Simulation summary

When a thin (100)-oriented layer of WRh2Co (about 8 Å thick ({0001} on the underlying hexagonal axes), with Ir for the outermost Co) is calculated with HISS, the electronic density of states near the Fermi level (within about 0.2 eV) is 0.312 states/eV per atom, the near-E_F spin polarization is -9.50 % and the largest atomic spin magnetic moment is 2.151 μB.

We ran SOGGA on cubic Ti6Ir7Al16 [Fm-3m] and found that its ΔE_f is -0.73 eV/atom.

When the tetragonal Ga2SnBi2(101) surface [I4/mmm] (7.5 Å film) is calculated with HISS (remark: doubtful: it includes the strain energy of another functional's geometry), the surface energy σ is 0.26 J/m².

We ran DFT (PBEsol) on the rhombohedral Na2TiTeO6(11-20) surface [R-3] (10.8 Å film) and found that its valence band maximum below the vacuum level is 6.74 eV.

When Al_{Ga} in tetragonal FeCo5Ga2 [I4/mmm] (1 in 8) is calculated with r2SCAN meta-GGA, the substitution energy is -0.63 eV.

When rhombohedral Co3Ag2Cu2 [R3m] is calculated with DFT (PBEsol), the unit cell dimension a is 2.616 Å, the lattice constant c is 44.71 Å, the density ρ is 9.770 g/cc, the average distance from each atom to its closest neighbor is 2.495 Å and the minimum nearest-neighbour distance is 2.379 Å.

We ran AM05 on Nb_{In} in 3R-CuInO2 (1 in 7) and found that its total spin magnetic moment of the cell is 0.000 μB and its largest atomic spin magnetic moment is 0.000 μB.

As measured, HfFeP (Pnma) has a = 6.247, b = 3.718, c = 7.137 Å (on the paper's own axes). When orthorhombic HfFeP [Pnma] is calculated with r2SCAN meta-GGA, the unit cell dimension a is 6.217 Å, the b-axis lattice constant is 3.715 Å, the lattice constant c is 6.969 Å, the density ρ is 10.95 g/cc, the average distance from each atom to its closest neighbor is 2.394 Å and the minimum nearest-neighbour distance is 2.268 Å.

We ran HISS on triclinic TaW5Mo3 [P-1] and found that its electronic density of states near the Fermi level (within about 0.4 eV) is 0.308 states/eV per atom.

We ran r2SCAN meta-GGA on the (11-20) surface of Sc4InAl [P-6m2] (4.9 Å film) and found that its average distance from each atom to its closest neighbor is 2.946 Å, its slab thickness d between the centres of the outermost atoms is 3.162 Å and its minimum nearest-neighbour distance is 2.913 Å.

When neutral Vac_{N} (next to 6 Hf) in trigonal Hf2VN3 [P-3m1] (24-atom cell, from the pure elements) is calculated with HSE06 hybrid DFT (remark: doubtful: it includes the strain energy of another functional's geometry), the defect formation energy is 0.20 eV.

We ran PET-OMat-S (machine-learned potential) on tetragonal HfPtPd2 [I4/mmm] and found that its volume per atom is 16.3 Å^3/atom.

We ran DFT (PBEsol) on the trigonal LiRaFeF6(11-20) surface [P312] (10.6 Å film) and found that its net magnetization is 0.56 μB per atom.

When an atomically thin sheet of monoclinic BiSb3SeTe5 [Cm] (1 layer) is calculated with r²SCAN+D3(BJ), the cleavage energy is 0.32 J/m².

We ran DFT-LDA on rhombohedral Ge6SiC [R3m] and found that its electronic density of states near the Fermi level (within about 0.4 eV) is 0.100 states/eV per atom.

We ran r²SCAN-L on Bi_{Sn} in orthorhombic SnSi5C6 [Pmm2] (1 in 6) and found that its calculated max. energy gap near E_F is 1.102 eV and its calculated HOMO-LUMO energy gap ΔE_HL is 0.000 eV.

When an atomically thin sheet of GeTe is calculated with DFT (PBEsol) (remark: doubtful), the electron affinity (EA) is 3.59 eV.

We ran DFT (PBEsol) on the monoclinic Au2SnBi2(010) surface [P2_1/m] (6.5 Å film) and found that its calculated bandgap energy is 0.00 eV.

When In_{Zr} in beta-ZrSi [Cmcm] (1 in 12) is calculated with HSE06 hybrid DFT, the substitution energy is 4.32 eV.

When neutral Sn_{i} in monoclinic TiSnPt2Se8 [C2/m] (24-atom cell, from the pure elements) is calculated with HSE06 hybrid DFT (remark: doubtful: it includes the strain energy of another functional's geometry), the defect formation energy is 1.19 eV.

We ran r2SCAN meta-GGA on neutral V_{Se} in triclinic Pd3Se [P1] (32-atom cell) and found that its electronic density of states near the Fermi level (within about 0.4 eV) is 0.602 states/eV per atom.

When the trigonal Li2UN2(11-20) surface [P-3m1] (5.2 Å film) is calculated with r²SCAN+SOC, the work function Φ is 2.96 eV.

We ran OFR2 on orthorhombic MoNiGe [Pnma] (remark: doubtful: it includes the strain energy of another functional's geometry) and found that its ΔE_f is -0.19 eV/atom.

When Na substituting for Cu (site 2 of 2) in kesterite Cu2ZnSnSe4 [I-4] (1 in 10) is calculated with PET-OMAD-S+D3(BJ) (machine-learned potential), the substitution energy is -1.06 eV.